Calculated properties

CrNb$_2$O$_6$ [P4$_2$/mnm]
functional: DFT-PBE
net magnetization: 0.00 μB/atom

SrEuS$_2$ [P4/mmm]
functional: r²SCAN+rVV10
remark: the magnetic order is undecided
maximum on-site magnetic moment: 6.80 μ_B
saturation magnetization: 0.78 T
abs(P(E$_F$)): 97 %
energy by which FM order is favored over the best competing order: 4 meV per magnetic atom

Mg$_4$CoO$_5$ [I4/m]
functional: DFT-r2SCAN
formation enthalpy: -2.59 eV atom⁻¹

LiMn7IrGe3 [Imm2]
functional: DFT-r2SCAN
density: 7.92 g/cm³
cohesive energy (E$_{coh}$): 3.79 eV atom⁻¹
DOS at E$_F$: 0.551 per eV per atom

GdPt$_2$Cd$_5$ [Pmmn]
functional: DFT-r2SCAN
formation enthalpy: -0.46 eV atom⁻¹

Ti6BiSb [R-3]
functional: DFT-PBE
V/N: 18.3 A^3/atom

Na$_2$ReCl$_6$ [R$\bar{3}$]
functional: r²SCAN+rVV10
net magnetization: 0.00 μB/atom

TiNbSb [I4/mmm]
functional: DFT-PBE
bulk modulus K: 120 GPa

NaBaFe$_2$O$_6$ [P4/mmm], compare: mixture
functional: DFT-PBE
DFT-PBE atomic volume: 11.41 A^3/atom
energy of formation calculated with the PBE functional: -1.521 eV atom⁻¹
largest local magnetic moment in PBE: 2.53 μ_B

LuPdSi [Pnma]
functional: DFT-PBE
formation enthalpy: -0.96 eV atom⁻¹

KLaTi$_2$O$_6$ [P4/mmm]
functional: r²SCAN+rVV10
V/N: 11.8 A^3/atom

ZrOS [P213]
functional: DFT-PBE
formation enthalpy: -2.51 eV atom⁻¹

K$_2$TiBr$_6$ [P2$_1$/c]
functional: r²SCAN+rVV10
net magnetization: 0.00 μB/atom

NaBiHf$_2$O$_6$ [R3]
functional: DFT-HSE06
computed E$_g$: 4.30 eV

CoAlSi [Cmce], no spin
functional: DFT-r2SCAN
formation enthalpy: -0.34 eV atom⁻¹

Na$_2$MnTe$_2$ [Ibam]
functional: DFT-HSE06
formation enthalpy: -0.96 eV atom⁻¹

Sr$_2$AuP [P2$_1$/m]
functional: DFT-r2SCAN
V/N: 28.6 A^3/atom

Cs$_2$PtI$_4$ [P4/mmm]
functional: DFT-r2SCAN
density: 4.45 g/cm³
decomposition energy ΔE$_d$ (compound minus competing phases): 26 meV/atom
cohesive energy (E$_{coh}$): 2.83 eV atom⁻¹

ordered Cs$_{0.5}$Rb$_{0.5}$AuO [Immm]
functional: DFT-HSE06
computed E$_g$: 2.64 eV

Ni2O(PO4) [I41/amd]
functional: DFT-PBE
V/N: 10.6 A^3/atom

TlOCl [Pmmn]
functional: DFT-r2SCAN
computed isolated monolayer bandgap: 1.40 eV

CsCaThCl7 [Cmcm]
functional: r²SCAN+rVV10
density: 3.72 g/cm³
decomposition energy ΔE$_d$ (compound minus competing phases): 45 meV/atom
cohesive energy (E$_{coh}$): 4.45 eV atom⁻¹

TlS [Pa-3]
functional: DFT-r2SCAN
V/N: 32.9 A^3/atom
observed: TlS (I4/mcm): volume = 25.76 Å³/atom (diffraction)

ordered Y$_3$BiSe$_{2.5}$S$_{3.5}$ [Pm]
functional: r²SCAN+D4
density: 4.67 g/cm³
decomposition energy ΔE$_d$ (compound minus competing phases): 61 meV/atom

Ta$_2$AlB$_6$ [P6/mmm]
functional: DFT-PBE
density: 9.31 g/cm³
decomposition energy ΔE$_d$ (compound minus competing phases): 35 meV/atom
cohesive energy (E$_{coh}$): 6.77 eV atom⁻¹
DOS at E$_F$: 0.24 per eV per atom

Rb$_2$AgRhBr$_6$ [P$\bar{3}$m1]
functional: r²SCAN+rVV10
V/N: 30.6 A^3/atom

KNi$_2$F$_6$ [P4/mmm]
functional: r²SCAN+U
density: 3.86 g/cm³
decomposition energy ΔE$_d$ (compound minus competing phases): 75 meV/atom
DOS at E$_F$: 0.14 per eV per atom

TlBiTeI$_2$ [P2$_1$/m]
functional: rev-vdW-DF2
V/N: 40.4 A^3/atom

Ti$_2$VB$_6$ [P6/mmm]
functional: DFT-r2SCAN
formation enthalpy: -1.00 eV atom⁻¹

YZrN [P-3m1]
functional: rev-vdW-DF2
V/N: 18.3 A^3/atom

Be$_3$CrO$_5$H [P$\bar{3}$m1]
functional: r²SCAN+rVV10
maximum on-site magnetic moment: 2.29 μ_B
energy by which FM order is favored over the best competing order: -154.3 meV per magnetic atom

Li$_2$MnVO$_4$ [P2/m]
functional: r²SCAN+U
formation enthalpy: -2.29 eV atom⁻¹